DFT results

Crystal; Space group; Case; Method; Remark; Calculated energy gap [eV]; measured
cubic perovskite potassium niobium oxide; -; uniaxial strain ∥ [001]: +1%; DD-PBE0; -; 2.70; -
Ga₂ZnTa; P4/mmm; -; optB88-vdW; -; 0.00; -
V₃WS₂Se₆; P3m1; -; rev-vdW-DF2; -; 0.00; -
Ba2Ca4Si3GeO14; Pm; -; DFT-r2SCAN; -; 4.36; -
GaLa₂Te; P4/mmm; -; DFT-HSE06; -; 0.00; -
UCs₂Se₄; I4/mmm; -; DFT-HSE06; -; 1.00; -
NaLiMoO4; I-4; -; evGW0@r2SCAN; -; 7.85; -
Co5Ge2Si3; P2/m; -; WC; -; 0.00; -
Hg6S5Te; R3; -; B3LYP; -; 0.47; -
Ti₄Pb₂O₉F₂; C2/m; -2% (010) biaxial strain; PBE0; -; 4.43; unstrained Ti4Pb2O9F2 (C2/m): optical gap = 3.0 eV (at an unstated temperature, by diffuse reflectance spectroscopy)
ordered Ga₀.₈Al₀.₂Sb; Cm; +0.8% (112̄0) biaxial strain; DFT (LDA); doubtful: the gap is so narrow that the bands may be crossed or inverted; 0.14; Ga0.8Al0.2Sb (alloy, F-43m): band gap = 0.94 eV (300 K, cast ingot, p-type 8.6e17 to 2.8e18 cm-3, optical)
SnIrTiLi; F4̄3m; in the LiHfIrSn lattice; DFT-PBEsol; -; 0.93; -